Within PET-OMAD-S (machine-learned potential), hexagonal WO3 [P6/mmm] is found to have a volume of 15.0 Å³ per atom. Experimentally, it has a volume of 14.99 Å³/atom (diffraction). Within DFT-LDA, WC-type tungsten mononitride is found to have a density of states within about 0.2 eV of the Fermi level of 0.497 states/eV per atom and a mean Fermi velocity of 7.216 10⁵ m/s. ordered GeSe$_{0.5}$Te$_{0.5}$ [R-3m, no. 166] was studied in PET-OMAD-S (machine-learned potential), where its energy of formation equals -0.16 eV per atom. Within GGA-PBEsol, titanium nitride ([001] axis strained uniaxially by -3%) is found to have a lowest optical phonon at the zone centre (negative if imaginary) of 517.6 cm⁻¹. NiPtZr$_{2}$Si$_{4}$ [Pm, no. 6] was studied in GGA-PBEsol, where its density equals 7.672 g/cm³, its mean distance to the nearest neighbour equals 2.506 Å, its lattice constant a equals 5.255 Å, its lattice constant b equals 3.954 Å, its lattice constant c equals 5.715 Å and its β of the conventional cell equals 90.89 °. Within GGA-PBE, Zr$_{3}$GeO$_{8}$ [I-42m, no. 121] ((001) biaxial strain, ε = -1.6%) is found to have a lattice constant a of 4.961 Å, a lattice constant c of 10.70 Å, a density of 5.981 g/cm³, a mean distance to the nearest neighbour of 1.945 Å, a shortest distance from Zr to its first shell of neighbours of 2.034 Å and a longest distance from Zr to its first shell of neighbours of 2.206 Å. In experiments on unstrained Zr3GeO8 (I-42m), a = 5.005, c = 10.55 Å (neutron diffraction). Within GFN1-xTB (tight binding), W$_{3}$NbS$_{8}$ [P-6m2, no. 187] ((0001) biaxial strain, ε = -2%) is found to have a volume of 16.4 Å³ per atom. Within optB88-vdW, ordered WReS$_{3.5}$Se$_{0.5}$ [P3m1, no. 156] (remark: doubtful: it includes the strain energy of another functional's geometry) is found to have an energy of formation of -0.64 eV per atom. Au$_{2}$AsCl [R3m, no. 160] was studied in GGA-PBEsol, where its energy of formation equals 0.10 eV per atom. Within MACE-MPA-0 (machine-learned potential), RuV$_{2}$TiO$_{6}$ [R3, no. 146] ((0001) biaxial strain, ε = -0.5%) is found to have a volume of 10.6 Å³ per atom. Within SCAN, NbTaCN [Pmm2, no. 25] ([010] axis strained uniaxially by +2%) is found to have a calculated band gap of 0.00 eV. vacancy-ordered double perovskite cesium hexachlorostannate [Fm-3m, no. 225] was studied in PET-OMat-S (machine-learned potential), where its lowest optical phonon at the zone centre (negative if imaginary) equals 37.32 cm⁻¹. Within GGA-PBE, ScCdS$_{2}$Cl [P2/m, no. 10] is found to have a calculated band gap of 0.92 eV. ordered Cd$_{0.4}$Zn$_{0.6}$S$_{0.8}$Se$_{0.2}$ [R3m, no. 160] was studied in GGA-PBE, where its energy of formation equals -0.72 eV per atom. Within vdW-DF2, Al4PAs2Sb [Amm2] is found to have a mean electron mass of 0.11 electron masses. Ni$_{3}$RuGe$_{3}$Si [Pm, no. 6] (under biaxial strain of +2.4% in the (001) plane, other dimensions fixed) was studied in GGA-PBE, where its density of states within about 0.2 eV of the Fermi level equals 0.350 states/eV per atom, its energy relative to the unstrained cell equals 16.24 meV/atom and its mean in-plane stress, positive in tension equals 7.506 GPa.